| compound | space group | system | method | remark | result | expt. |
|---|---|---|---|---|---|---|
| Ga<sub>2</sub>CO | #156 | V<sub>C</sub> (q = 0) defect, supercell size: 36 atoms | GGA-PBE | - | average DOS within approximately ±0.4 eV of the Fermi level 0.044 states/eV per atom | - |
| In3PAs2 | Imm2 | (100) surface, 6.4 Å film | GGA-PBE | - | electron affinity χ 4.44 eV | - |
| monoclinic gallium oxide | - | (100) facet, slab thickness = 6.0 Å | RPBE | - | E<sub>vac</sub> − E<sub>VBM</sub> 7.04 eV | - |
| NbWMo | #156 | (11-20) facet, slab thickness = 4.5 Å | GGA-PBEsol | - | work function φ 4.49 eV | - |
| Cd2ZnCl6 | C2/m | sheet, 1 layer | HSE06@PBE | - | E<sub>vac</sub> − E<sub>VBM</sub> 8.91 eV | - |
| In<sub>2</sub>GaSe<sub>3</sub> | - | 2D form | GGA-PBE | - | electron affinity χ 3.91 eV | - |
| TaPbSe<sub>2</sub> | #187 | (11-20) facet, slab thickness = 5.1 Å | AM05 | - | work function φ 4.31 eV | - |
| Sc<sub>2</sub>Pt<sub>3</sub>Si<sub>2</sub> | #55 | (010) facet, slab thickness = 8.7 Å | vdW-DF-cx | - | work function φ 3.54 eV | - |
| CsCl-type AlPt | - | (110) facet, slab thickness = 13.0 Å | GGA-PBEsol | - | γ<sub>surf</sub> 1.18 J m-2 | - |
| PdAuSn<sub>8</sub> | #21 | - | r2SCAN+rVV10 | - | formation energy from the elements -0.10 eV per atom | - |
| monoclinic dicopper tin trisulfide | - | (010) facet, slab thickness = 17.2 Å | DFT-LDA | - | E<sub>vac</sub> − E<sub>VBM</sub> 5.09 eV | Cu2SnS3 (Cc): ionisation energy 5.18 eV (powder, photoemission yield spectroscopy) |
| Zn<sub>3</sub>CdTe<sub>2</sub>Se<sub>2</sub> | #35 | - | DFT-LDA | doubtful: it includes the strain energy of another functional's geometry | alloy formation enthalpy from the P-43m parent compounds Zn<sub>3</sub>CdTe<sub>4</sub> and Zn<sub>3</sub>CdSe<sub>4</sub> 21.51 meV atom⁻¹ | - |
| GaAlPSb | R3m | (11-20) surface, 4.1 Å film | HSE06@PBE | - | calculated band gap 2.31 eV | - |
| zincblende Si<sub>0.5</sub>Ge<sub>0.5</sub> | #216 | (110) facet, hydrogen-terminated film, 4.0 Å thick | DFT-LDA | - | E<sub>vac</sub> − E<sub>VBM</sub> 5.00 eV | - |
| diniobium carbide (Nb<sub>2</sub>C) | #164 | (11-20) facet, slab thickness = 6.2 Å | GGA-PBE | - | work function φ 3.39 eV | - |
| In<sub>5</sub>GaN<sub>6</sub> | #156 | - | HSE06 hybrid DFT | - | calculated width of the largest electronic gap close to E<sub>F</sub> 0.865 eV; calculated ε(lowest unoccupied) − ε(highest occupied) 0.865 eV | - |
| NiAg<sub>3</sub> | #221 | (111) facet, slab thickness = 11.3 Å | r2SCAN meta-GGA | - | work function φ 4.59 eV | - |
| Ba<sub>2</sub>HfO<sub>4</sub> | #139 | (001) facet, slab thickness = 6.8 Å | HSE06@PBE | - | E<sub>vac</sub> − E<sub>VBM</sub> 4.83 eV | - |
| tetragonal lanthanum oxychloride | #129 | (100) facet, slab thickness = 4.1 Å | HSE06@PBE | doubtful | calculated lowest direct bandgap 7.076 eV | - |
| MgLa2TiO6 | R-3 | (11-20) surface, 11.1 Å film | GGA-PBE | doubtful: it includes the strain energy of another functional's geometry | γ<sub>surf</sub> 0.98 J m-2 | - |
| ordered Sn<sub>0.5</sub>Ge<sub>0.5</sub>O<sub>2</sub> | #47 | - | rigid-ion Morse (force field) | - | bulk modulus K 244 GPa | - |
| Hf<sub>2</sub>SnS<sub>6</sub> | #12 | 2D form, 2 monolayers | PBE+D3(BJ) | - | electron affinity χ 5.50 eV | - |
| GaScPN | I-4m2 | - | MACE-MPA-0 (machine-learned potential) | doubtful: the cell and its end members may not have kept one structure | alloy formation enthalpy from the P4/mmm parent compounds GaScN<sub>2</sub> and GaScP<sub>2</sub> 159.0 meV atom⁻¹ | - |
| ordered In<sub>0.25</sub>Al<sub>0.75</sub>N | #156 | V<sub>N</sub> (q = 0) defect (site 3 of 4), 32-atom cell, chemical potentials of the pure elements | r2SCAN meta-GGA | - | formation energy 5.98 eV | - |
| ordered In<sub>0.2</sub>Ga<sub>0.8</sub>As | #8 | Sb<sub>As</sub> defect (site 2 of 5), on 1 of 15 sublattice sites | HSE06 hybrid DFT | - | calculated ε(lowest unoccupied) − ε(highest occupied) 0.088 eV | - |
| molybdenum disilicide (MoSi<sub>2</sub>) | - | film with its surfaces parallel to the (001) planes, thickness ~8 Å, As replacing the outermost Si atoms | GGA-PBE | - | work function φ 4.68 eV | - |
| rocksalt tantalum carbide | #225 | O<sub>i</sub> (q = 0) defect, supercell size: 32 atoms | r2SCAN meta-GGA | - | average DOS within approximately ±0.4 eV of the Fermi level 0.280 states/eV per atom | - |
| GaVGe<sub>2</sub> | #156 | - | GGA-PBEsol | - | a-axis length 4.108 angstrom; c 10.41 angstrom; calculated density 5.806 g cm⁻³; avg. NN distance r<sub>NN</sub> 2.508 angstrom; shortest interatomic contact 2.449 angstrom | - |
| tetragonal cesium perrhenate | #141 | (001) facet, slab thickness = 14.7 Å | r2SCAN meta-GGA | - | E<sub>vac</sub> − E<sub>VBM</sub> 7.68 eV | - |
| titanium (Ti) | - | film with its surfaces parallel to the (0001) planes, roughly 12 angstroms thick | GGA-PBE | - | average DOS within approximately ±0.2 eV of the Fermi level 0.948 states/eV per atom | - |
| silver diphosphide (AgP<sub>2</sub>) | #14 | (001) facet, slab thickness = 7.1 Å | GGA-PBEsol | - | E<sub>vac</sub> − E<sub>VBM</sub> 5.14 eV | - |
| D022 titanium trialuminide | - | (100) facet, slab thickness = 5.7 Å | EAM (force field) | - | γ<sub>surf</sub> 0.95 J m-2 | - |